## AgBiCr2O8 [I-4]
r2SCAN+rVV10 results
density: 6.20 g/cm3
energy relative to competing phases: -40 meV/atom
cohesive energy Ec: 4.58 eV per atom

## trigonal Cu2B3N3I2 [P321, no. 150], (0001) slab
r2SCAN+rVV10 results
γ_surf: 0.13 J/m^2

## Si: the Si(001) surface with 2 Br and 2 Si added, structure 12007f
PBEsol results
energy relative to the initial configuration: -0.42 eV

## niobium-doped WSe2 with a dopant concentration of 10^19.5 cm⁻³, annealed at 425 °C after growth at 1000 °C, an anion share of 0.3 and a hydrogen partial pressure of 10^−3.5 bar
r2SCAN results
remark: an upper limit
log₁₀ of the concentration of compensating charges in cm⁻³: 12

## orthorhombic NaMgF3 [Cmcm, no. 63]
r²SCAN results
E_form: -3.48 eV per atom
experimental value: NaMgF3 (Pnma): formation enthalpy -1716 kJ/mol (298 K)

## LaAcAl6 [P-6m2]
r²SCAN results
net magnetization: 0.00 μB/atom

## excess hole in strained corundum-type Ga2O3 (ε = −1%, +1%)
PBEsol with a tuned U results
energy lowering from the delocalized to the self-trapped state: 0.502 eV
activation energy for hopping: 0.407 eV
optical trap energy: 2.14 eV

## CsCl-type ScCu, (100) slab
r²SCAN results
γ_surf: 1.73 J/m^2